rev-vdW-DF2 run on Hf2ZrSnS8 (P2/m) finished: mean atomic volume = 23 A^3/atom
r²SCAN run on orthorhombic Au2SiSe2S (#36) finished: mean atomic volume = 26 A^3/atom
BEEF-vdW run on rhombohedral Hg3Zn4Te7 (#160), -4.5% biaxial strain in the (0001) plane finished: mean atomic volume = 32 A^3/atom
GGA-PBEsol run on trigonal W3Cr3C2N4 (#156) finished: mean atomic volume = 9 A^3/atom
vdW-DF-C09 run on LiScRhPt (F-43m) finished: mean atomic volume = 15 A^3/atom
GGA-PBEsol run on tetragonal Al4SnSiSe2 (#82) finished: mean atomic volume = 25 A^3/atom
PET-MAD-S 1.6 (machine-learned potential) run on orthorhombic MoCoGe (#62), at 4 GPa finished: mean atomic volume = 13 A^3/atom
HSE06 run on orthorhombic MnCoB2 (#26), at 6 GPa (remark: doubtful: the cell isn't fully relaxed) finished: mean atomic volume = 8 A^3/atom
HSE06+D3(BJ) run on monoclinic C18H10Cl2P2O4 (#14) finished: mean atomic volume = 11 A^3/atom
PET-MAD-S 1.6 (machine-learned potential) run on tetragonal Rb2CaMgSb2 (#107) finished: mean atomic volume = 37 A^3/atom
GGA-PBEsol run on CdP2 (Pna21), +2% biaxial strain in the (100) plane finished: mean atomic volume = 23 A^3/atom; vs measured: unstrained CdP2 (Pna21): volume = 23.07 Å³/atom (diffraction)
HSE06 run on tetragonal PbSnO3 (#140), -0.75% biaxial strain in the (001) plane finished: mean atomic volume = 13 A^3/atom; vs measured: unstrained PbSnO3 (Fd-3m): volume = 15.39 Å³/atom (diffraction)
r2SCAN+D3(BJ) run on C12H16Cl2AuN4O2 (P-1), at 2 GPa finished: mean atomic volume = 9 A^3/atom
HSE06 run on ZnY2Pd3 (P4/mmm) finished: mean atomic volume = 19 A^3/atom
GGA-PBEsol run on hexagonal WNi7 (#187) finished: mean atomic volume = 11 A^3/atom
GGA-PBEsol run on tetragonal Fe4Co3 (#139), at 16 GPa finished: mean atomic volume = 10 A^3/atom